Simulation summary

According to LDA, monoclinic MoSSe (P2_1/m) (keeping the SnSSe lattice) has a density of states within about 0.2 eV of the Fermi level of 1.247 states/eV per atom and a largest spin moment on one atom of 0.000 μB. At the PBEsol level, tetragonal Ti3Si4 (titanium silicide) (I4/mmm) shows an energy of formation of -0.5 eV/atom. At the PET-OMAD-S+D3(BJ) (machine-learned potential) level, rhombohedral ordered Zr0.75Ti0.25S2 (R-3m) (remark: without LO-TO splitting) shows a top optical phonon of 345 cm-1. At the PBEsol level, CrCo2 (P63/mmc) shows a lowest optical phonon at the zone centre (negative if imaginary) of 87.34 cm⁻¹. At the PBEsol level, RuO2 (P42/mnm) shows a resistivity times mean free path, ρλ (along c) of 11.17 10⁻¹⁶ Ω m². According to r2SCAN, orthorhombic hafnium monosilicide (Cmcm) has a density of 10.19 g/cm³, a mean distance to the nearest neighbour of 2.556 Å, a lattice constant a of 3.693 Å, a lattice constant b of 9.791 Å, a lattice constant c of 3.724 Å and a shortest distance from Hf to another atom of 2.695 Å. Experimentally, HfSi (Pnma) has a density of 10.28 g/cm³ (X-ray). At the HSE06 level, hexagonal Au3Cu2In intermetallic (P-6m2) (remark: doubtful: it includes the strain energy of another functional's geometry) shows an energy of formation of 0.1 eV/atom. At the LDA level, rhombohedral niobium(IV) telluride (R3m) shows a volume of 25 Å³/atom. As measured, NbTe2 (C2/m) has a volume of 26.20 Å³/atom (diffraction). At the PET-OMat-S (machine-learned potential) level, orthorhombic Ir3PtAl4 intermetallic (Pmmm) (remark: without LO-TO splitting) shows a top optical phonon of 325 cm-1. According to HSE06, rhombohedral ordered Cd0.75Hg0.25Se (R3m) (keeping the Cd3HgS4 lattice) has a computed smallest direct gap of 1.146 eV. At the SevenNet-l3i5 (machine-learned potential) level, cubic Ca3AlN (calcium aluminum nitride) (Pm-3m) shows a shear modulus (Hill average) of 33.79 GPa, a Young's modulus (Hill average) of 84.37 GPa, an elastic constant C11 of 108.3 GPa, an elastic constant C12 of 29.73 GPa, an elastic constant C44 of 30.55 GPa and a Poisson's ratio (Hill average) of 0.249. At the MS2 level, tetragonal Al2BP2As (I-4m2) (-0.8% (001) biaxial strain) shows a computed band gap of 1.2 eV. According to r2SCAN, cubic YScIrNi intermetallic (F-43m) has an electron-phonon coupling constant λ of 0.211 and an electrons' mean free path at 300 K of 13.25 nm. According to BEEF-vdW, tetragonal TiNbRuAl5 intermetallic (P4/mmm) has a volume of 16 Å³/atom. According to HSE06, orthorhombic Ba2Pt3Ga intermetallic (Pmm2) has a volume of 26 Å³/atom. At the HSE06 level, monoclinic trihafnium tetranitride (C2/m) shows a computed band gap of 1.9 eV. When Hf3N4 (cubic Th3P4 type, I-43d) is measured, the band gap is 1.8 eV (nearly direct; spectroscopy combined with theory, soft X-ray spectroscopy). At the PET-OMAD-S (machine-learned potential) level, ScInN2 (R-3m) (remark: without LO-TO splitting) shows a top optical phonon of 617 cm-1. According to r²SCAN+rVV10, monoclinic AsSb3Se3Te3 (Pm) has a volume of 29 Å³/atom. At the SCAN level, ZrCuSn (P63mc) shows a computed band gap of 0.0 eV. According to PBEsol, tetragonal ordered CsBa0.25Sr0.75Bi (I-42m) has a shear modulus (Hill average) of 6.32 GPa, a Young's modulus (Hill average) of 16.44 GPa, a highest zone-centre vibration of the computed cell of 131.9 cm⁻¹, an energy of mixing from CsSrBi and CsBaBi in the P4/nmm structure of 2.826 meV/atom, a Poisson's ratio (Hill average) of 0.301 and a longitudinal speed of sound in a polycrystal of 2.119 km/s. According to BEEF-vdW, orthorhombic Ti4TaV3Mn2 intermetallic (Amm2) (+1% strain applied along the [100] axis) has a density of states within about 0.2 eV of the Fermi level of 1.550 states/eV per atom, an energy relative to the unstrained cell of 0.577 meV/atom and a uniaxial stress, positive in tension of 1.538 GPa. According to PBEsol, monoclinic Rb2CaThS4 (rubidium calcium thorium sulfide) (P2/m) has a volume of 28 Å³/atom. According to r2SCAN, tetragonal ordered Pd2Ge0.5Si0.5 (P4mm) (keeping the Ni4GeSi lattice) has a density of states within about 0.2 eV of the Fermi level of 0.107 states/eV per atom, a Drude plasma energy (mean over directions) of 3.791 eV, a Drude plasma energy (in the basal plane) of 3.912 eV, a Drude plasma energy (along c) of 3.537 eV, a resistivity times mean free path, ρλ (mean over directions) of 27.30 10⁻¹⁶ Ω m² and a resistivity times mean free path, ρλ (in the basal plane) of 24.48 10⁻¹⁶ Ω m². According to PET-OMAD-S (machine-learned potential), zinc-blende GaAs (F-43m) has a volume of 23 Å³/atom. In experiments on it, the volume is 22.59 Å³/atom (diffraction). At the SevenNet-0 (machine-learned potential) level, rhombohedral NaRhCl6 (sodium rhodium chloride) (R-3) (remark: doubtful: it relaxed to a cell whose proportions differ from the given one's by over 8%) shows a shear modulus (Hill average) of 4.61 GPa, a Young's modulus (Hill average) of 12.41 GPa, an elastic constant C11 of 19.51 GPa, an elastic constant C12 of 9.49 GPa, an elastic constant C13 of 10.41 GPa and an elastic constant C33 of 22.28 GPa. According to HSE06, cubic FeCo2Pb intermetallic (Fm-3m) (keeping the FeCo2Ge lattice) has a density of states within about 0.2 eV of the Fermi level of 0.104 states/eV per atom, a spin polarisation near the Fermi level of 100 % and a largest spin moment on one atom of 3.287 μB. At the r2SCAN level, cubic Cu3PTe4 (P-43m) (remark: metallic, and in good metals electrons carry most of the heat; the lattice part leaves out scattering by electrons, so may be too high) shows a lowest optical phonon at the zone centre (negative if imaginary) of 53.82 cm⁻¹, a mean lattice thermal conductivity at 300 K of 5.868 W/(m K) and a mean lattice thermal conductivity at 300 K with a single isotope of each element of 5.954 W/(m K). According to PBEsol, tetragonal LaScGa2 intermetallic (P4/mmm) (+1% strain applied along the [001] axis) has a density of states within about 0.2 eV of the Fermi level of 0.599 states/eV per atom, a mean Fermi velocity of 3.710 10⁵ m/s, an energy relative to the unstrained cell of 0.540 meV/atom and a uniaxial stress, positive in tension of 0.812 GPa. At the PBEsol+D3 level, rhombohedral lithium indium disulfide (R-3m) shows a volume of 18 Å³/atom. In experiments on LiInS2 (Pna21), the volume is 22.43 Å³/atom (diffraction). According to AM05, fluorite-type AuIn2 (+0.8% strain applied along the [111] axis) has a volume of 24 Å³/atom. In the lab, unstrained AuIn2 (Fm-3m) shows a volume of 22.91 Å³/atom (diffraction). At the r2SCAN level, Mg2V2O7 (C2/m) (remark: without LO-TO splitting) shows a top optical phonon of 932 cm-1. At the GFN1-xTB (tight binding) level, orthorhombic ordered Sn0.125Ge0.625Si0.25 (Pmm2) shows a computed band gap of 0.0 eV.